DFT results

| Crystal | Symmetry | System | Theory | Volume [Å³ per atom] | observed |
|---|---|---|---|---|---|
| LaTi0.25Co0.75O3 | Pnma, No. 62 | random mixed crystal | r²SCAN+U | 12.1 | - |
| Ca3Pt | Cmcm, No. 63 | - | r²SCAN+rVV10 | 30.2 | - |
| UNi2B2C | I4/mmm | - | r2SCAN | 10.8 | - |
| CaAl1.5Ga2.5O7 | C2/c, No. 15 | random mixed crystal | r2SCAN | 13.1 | - |
| Si0.373Ge0.627 | Fd-3m, No. 227 | random mixed crystal | r2SCAN | 21.7 | - |
| Mo0.95Hf0.05Se2 | R3m, No. 160 | random mixed crystal | r²SCAN+rVV10 | 20.7 | - |
| Ca2Ge0.625Si0.375O4 | Pnma | random alloy | r2SCAN | 14.2 | - |
| AlVO4 | P-1, No. 2 | - | r2SCAN | 11.8 | - |
| AgAlTe2 | I-42d | - | r²SCAN+rVV10 | 30.2 | volume = 29.31 Å³/atom (diffraction) |
| Sc2Te2.25S0.75 | Fddd | random alloy | r²SCAN+rVV10 | 27.4 | - |
| perovskite MnVO3 | - | - | r2SCAN | 9.8 | - |
| V0.375Sn0.625O2 | P42/mnm | random alloy | r²SCAN+U | 11.2 | - |